DFT results

Crystal  Symmetry  System  measured  Method  Remark  Result
rhombohedral RuIr3O8  #148  -  -  DFT (PBEsol)  -  atomic volume 9.6 A^3/atom
rock salt YSe  #225  under uniaxial strain of -0.8% in the [001] direction  -  DFT (PBEsol)  -  average DOS within approximately ±0.2 eV of the Fermi level 0.483 states/eV per atom; ⟨v_F⟩ 8.575 10⁵ m/s; E_strain 1.070 meV/atom; uniaxial stress (+ tensile, − compressive) -1.742 GPa
orthorhombic Ni3Pd3Fe2  #47  -  -  PBEsol+DMFT  -  highest long-lived on-site d-electron moment in the paramagnetic (PM) phase 2.795 Bohr magnetons; maximum equal-time d-shell moment 2.939 Bohr magnetons
triclinic AgNb2O6  #2  -  -  LDA+U  doubtful: a missing or small moment may come from starting with too little spin, or none  calculated E_g 0.00 eV
CaAuZn2Ge  I4mm  -  -  DFT (r2SCAN)  -  atomic volume 19.3 A^3/atom
Ti4Rh4Bi3As  P-43m  -  -  DFT-LDA  -  atomic volume 18.6 A^3/atom
Zr3Mo3Ge2Si  P-62m  -  -  MACE-MPA-0 (machine-learned potential)  -  K_0 187 GPa
FeCo4Pt6Cu  Pmm2  -  -  DFT (PBEsol)  -  magnetization M 1.05 μ_B/atom
monoclinic Zn2Ni4Y2La  #12  -  -  DFT (PBEsol)  -  ΔE_f -0.42 eV/atom
orthorhombic AgSbS2  #62  -  AgSbS2 (miargyrite, monoclinic, Cc): band gap 1.72 eV (powder, diffuse reflectance spectroscopy)  M06-SX  -  calculated E_g (direct) 2.351 eV; median of the optical transition energies 4.792 eV
monoclinic Al5RuCuCo2Pt  #8  [010] axis strained by +3%, remaining dimensions unchanged  -  DFT (r2SCAN)  -  average nearest-neighbor distance 2.457 Å; shortest Al–neighbor distance in the first coordination shell 2.354 Å; longest Al bond length in the first coordination shell 3.109 Å
tetragonal Bi2GdO4Cl  #123  -  -  PBE0  -  magnetization M 0.88 μ_B/atom
chalcopyrite CdGeAs2  -  at p = 0.5 GPa  -  DFT (r2SCAN)  -  atomic volume 25.1 A^3/atom
monoclinic TaZrHfTiSe8  #8  at p = 1 GPa  -  BEEF-vdW  -  atomic volume 24.1 A^3/atom
monoclinic Ni3Pd5Fe2  #12  -  -  MACE-MPA-0 (machine-learned potential)  -  K_0 171 GPa
monoclinic TaCsBr6  #12  -  -  DFT (PBEsol)  -  ΔE_f -1.33 eV/atom